DFT results

Q: What does DSH give for C₄S₆ in No. 14 (at 1.5 GPa)?
A: The calculated smallest direct gap is 2.498 eV.

Q: What does DFT-LDA give for Li₄OBr₂ in No. 139 (ε_biax = -1% in the (110) plane)?
A: The calculated smallest direct gap is 4.686 eV.

Q: What does BLYP give for ordered Cd₀.₂₅Hg₀.₇₅S in No. 215 (at the lattice parameters of MgHg₃S₄)?
A: The longitudinal acoustic velocity (polycrystalline average) is 3.329 km/s, the transverse elastic wave velocity in the polycrystal is 1.523 km/s and the θ_D from the mean sound velocity is 169.4 K.

Task: estimate the optPBE-vdW result for In₂GeSTe₂ in No. 156.
Answer: near-Fermi-level density of states (DOS, window half-width ≈ 0.2 eV) 0.249 states/eV per atom

Task: estimate the rVV10 result for C₁₄H₂₄Si₂ in No. 12 (at 1.5 GPa) (remark: doubtful).
Answer: average electron effective mass 1.87 m_e

Task: estimate the r2SCAN meta-GGA result for FeIr₂Co in No. 59 (ε_biax = -1% in the (001) plane) (remark: doubtful).
Answer: atomic volume 13 Å3/atom

Q: What does r2SCAN+SOC give for LaZn₂SbAs in No. 129?
A: The atomic volume is 23 Å3/atom.

Q: What does DFT-LDA give for Pt₂Al₃ in No. 164 (uniaxial strain ε = -1.2% along [0001])?
A: The atomic volume is 16 Å3/atom.

Task: estimate the HSE06 hybrid DFT result for TaP (tantalum monophosphide) in No. 109 (uniaxial strain ε = +2% along [001]).
Answer: strain-induced change in total energy 5.226 meV per atom and longitudinal stress in uniaxial tension (+) or compression (−) 5.348 GPa

Task: estimate the r2SCAN meta-GGA result for ordered Rb₂Al₂.₅In₀.₅ in No. 44 (ε_biax = -1% in the (001) plane).
Answer: longest center-to-vertex distance in the In coordination polyhedron 2.904 Å and out-of-plane strain normal to (001) 0.173 %

Task: estimate the DFT (PBEsol) result for Cu₂GeSe₃ (copper germanium selenide) in No. 36 (ε_biax = -1.5% in the (010) plane).
Answer: strain-induced change in total energy 3.843 meV per atom and direction-averaged in-plane stress σ_ip (positive for tension) -1.888 GPa

Q: What does DFT (PBEsol) give for Bi₂GeO₅ in No. 36 (-3.6% [010] uniaxial strain, lateral dimensions fixed)?
A: The average electron effective mass is 0.47 m_e.

Q: What does DFT (PBEsol) give for ordered AlTe₀.₅S₀.₅ in No. 123?
A: The near-Fermi-level density of states (DOS, window half-width ≈ 0.2 eV) is 0.353 states/eV per atom and the avg. Fermi velocity v_F is 8.424 10⁵ m/s.

Q: What does mTASK give for Ga₂Al₄N₃P₃ in No. 8?
A: The calculated band gap is 1.2 eV.

Task: estimate the r2SCAN+rVV10 result for A15 Cr₃Pt (remark: doubtful: a missing or small moment may come from starting with too little spin, or none).
Answer: atomic volume 12 Å3/atom
When Cr3Pt (Pm-3n) is measured, the volume is 13.08 Å³/atom (diffraction).

Q: What does vdW-DF-cx give for CdCN₂ (cadmium carbodiimide) in No. 166 (ε_biax = -2.4% in the (0001) plane)?
A: The strain-induced change in total energy is 6.466 meV per atom and the direction-averaged in-plane stress σ_ip (positive for tension) is -3.327 GPa.

Task: estimate the r2SCAN meta-GGA result for RuCo₃GeSi₃ in No. 146 (ε_biax = -3% in the (0001) plane).
Answer: magnetization M 0.1 Bohr magnetons per atom

Q: What does r2SCAN meta-GGA give for VPO5 in P42/mbc?
A: The total (electronic + ionic) dielectric constant is 11.

Q: What does HSE06+D3(BJ) give for C₄H₃BrN₂ in No. 14 (at 6 GPa)?
A: The calculated smallest direct gap is 4.122 eV.

Task: estimate the rev-vdW-DF2 result for W₂TiMoS₈ in No. 156.
Answer: ΔE_f -1.1 eV/atom

Task: estimate the PET-OMAD-S (machine-learned potential) result for NbPt5Zn2 in I4/mmm.
Answer: atomic volume 15 Å3/atom

Task: estimate the r2SCAN+rVV10 result for urea phase I (CH₄N₂O) (at 2 GPa).
Answer: atomic volume 8 Å3/atom
In the lab, CH4N2O (P-421m) at ambient pressure shows a volume of 9.11 Å³/atom (293 K, diffraction).

Q: What does revPBE0 give for C₃H₅N₃O₈ in No. 36 (ε_biax = -0.5% in the (001) plane)?
A: The calculated band gap is 6.4 eV.

Q: What does MACE-MPA-0 (machine-learned potential) give for Hf₅C₄P in No. 71 (remark: without LO-TO splitting)?
A: The highest optical phonon frequency at Γ is 595 cm-1.